DFT results

PBEsol predicts that a sheet of SnSb2S2Te2 (+4% biaxial strain in its plane) (remark: doubtful: the gap is so narrow that the bands may be inverted) has an electron band mass of 0.21 m_e.
PBE+D3(BJ) gives wurtzite AlN [P63mc] an atomic volume of 10.3 Å3/atom. In the lab, it shows a volume of 10.43 Å³/atom (diffraction).
PBE predicts that ScTaO4 [Cmmm] (on the lattice of AlTaO4) (remark: without LO-TO splitting) has a highest-frequency Γ mode without LO–TO splitting of 947 cm^-1.
PBEsol predicts that HgZn3S4 [P3m1] (+2% biaxial strain in the (10-10) plane, other dimensions held) has an energy difference ΔE with respect to the unstrained lattice of 7.913 meV atom⁻¹ and a mean in-plane normal stress in the tension-positive convention of 3.139 GPa.
r²SCAN+D3(BJ) gives monoclinic Hf₂TiS₃Se₃ [Cm, #8] (+0.75% biaxial strain in the (001) plane) an energy difference ΔE with respect to the unstrained lattice of 1.139 meV atom⁻¹ and a mean in-plane normal stress in the tension-positive convention of 1.196 GPa.
LDA predicts that Se [Pbam] (remark: doubtful) has an electronic DOS in a window of about ±0.2 eV centered on the Fermi energy of 0.521 states/eV per atom and an average Fermi velocity of 8.384 10⁵ m/s.
mBJ predicts that rhombohedral InSbNi₂O₆ [R3, #146] has a theoretical energy gap of 2.11 eV.
GW (G₀W₀@PBE) gives cubic perovskite KCdF₃ a theoretical energy gap of 6.06 eV.
SevenNet-l3i5 (machine-learned potential) predicts that MoSn2 [P6222] (-0.8% biaxial strain in the (0001) plane) (remark: doubtful: it relaxed to a cell whose proportions differ from the given one's by over 8%) has an atomic volume of 20.0 Å3/atom.
PBEsol gives monoclinic Pt₂Ni₂GeSi₃ [Pm, #6] (+0.5% uniaxial strain along [010]) an a-axis lattice constant of 5.375 Å, a b-axis lattice constant of 3.492 Å, a lattice parameter c of 5.834 Å, a D_calc of 10.07 g/cc, a nearest-neighbor distance averaged over all atoms of 2.327 Å and a d_min(Ge–first shell) of 2.347 Å.
PBE gives tetragonal TaAs [I4₁md, #109] (+0.5% biaxial strain in the (001) plane) an energy difference ΔE with respect to the unstrained lattice of 0.839 meV atom⁻¹ and a mean in-plane normal stress in the tension-positive convention of 1.499 GPa.
LDA gives tetragonal ScGa₂AlN₄ [P4̄2m, #111] an atomic volume of 11.7 Å3/atom.
PBE gives orthorhombic MoCr₂Si₆ [C222, #21] an atomic volume of 12.5 Å3/atom.
PBEsol predicts that rhombohedral CdTiP₂ [R3m, #160] has an E_form of -0.21 eV/atom.
vdW-DF-cx gives rhombohedral NaLiTa₂O₆ [R32, #155] (+4.5% uniaxial strain along [1-100], other dimensions held) a theoretical energy gap of 2.72 eV.
PBEsol predicts that hexagonal Ti₉Nb [P6̄m2, #187] (-3% uniaxial strain along [0001]) has an atomic volume of 16.6 Å3/atom.
PBEsol predicts that orthorhombic Ag₃Cu₃SnSb [Pmm2, #25] (at 8 GPa) has a maximum distance from Ag to its first-shell neighbors of 2.966 Å and a volume change of -6.103 %.
PBE+D3 predicts that Mg2Cl3Br [P3m1] has a relative permittivity ε_r (electronic contribution, averaged over directions) of 3.060.
PBEsol predicts that rhombohedral Cr₂Se₃ [R3̄, #148] (+2.25% uniaxial strain along [0001]) has a magnetization M of 0.00 μ_B/atom.
LDA gives rhombohedral ordered IrGe₀.₂₅Si₀.₇₅ [R3, #146] an atomic volume of 13.3 Å3/atom.
r2SCAN predicts that a 2D slab of ZrSSe has an average in-plane Young's modulus Y_2D of 73.29 N/m.
PBEsol predicts that trigonal Nb₂C [P3̄m1, #164] has an electronic DOS in a window of about ±0.2 eV centered on the Fermi energy of 0.471 states/eV per atom.
r2SCAN gives hexagonal WSbI [P6̄m2, #187] an electronic DOS in a window of about ±0.2 eV centered on the Fermi energy of 0.887 states/eV per atom.
LDA predicts that trigonal Sn₄Si₄C₅Ge₃ [P3m1, #156] (at 6 GPa) has an atomic volume of 15.5 Å3/atom.
PET-OMAD-S (machine-learned potential) gives orthorhombic ordered Ge₁.₅Si₁.₅N₄ [Imm2, #44] (-1% biaxial strain in the (001) plane) an energy difference ΔE with respect to the unstrained lattice of 2.841 meV atom⁻¹ and a mean in-plane normal stress in the tension-positive convention of -5.048 GPa.
r²SCAN+rVV10 predicts that rhombohedral ordered PdSi₀.₂₅Ge₀.₇₅ [R3, #146] has a Fermi-level density of states of 0.322 states/eV per atom.
PBEsol gives Hf2ZrO6 [I4/mmm] (at 12 GPa) an atomic volume of 10.2 Å3/atom.
MACE-MPA-0 (machine-learned potential) gives orthorhombic Al₃PN₂ [Cmc2₁, #36] a compression modulus of 142 GPa.
LDA predicts that a 2D slab of InS (+0.8% uniaxial strain in its plane, at right angles to a shortest lattice vector) has an energy difference ΔE with respect to the unstrained lattice of 0.365 meV atom⁻¹ and a σ_2D (uniaxial, tensile positive) of 0.469 N/m.
PBE gives monoclinic Ti₄PtSi₃ [Pm, #6] an a-axis lattice constant of 5.081 Å, a b-axis lattice constant of 3.696 Å, a lattice parameter c of 6.687 Å, a D_calc of 6.226 g/cc, a nearest-neighbor distance averaged over all atoms of 2.512 Å and an angle β between the conventional lattice vectors a and c of 90.19 degrees.
PBEsol gives Mn2CoNiP2 [Pmn21] (+1.5% biaxial strain in the (001) plane) an atomic volume of 11.1 Å3/atom.
PBEsol predicts that low-temperature 4H-SrMnO₃ (+3% biaxial strain in the (001) plane, other dimensions held) (remark: not the ground state) has a nearest-neighbor distance averaged over all atoms of 2.007 Å, a d_min(O–first shell) of 1.854 Å and a maximum distance from O to its first-shell neighbors of 1.979 Å.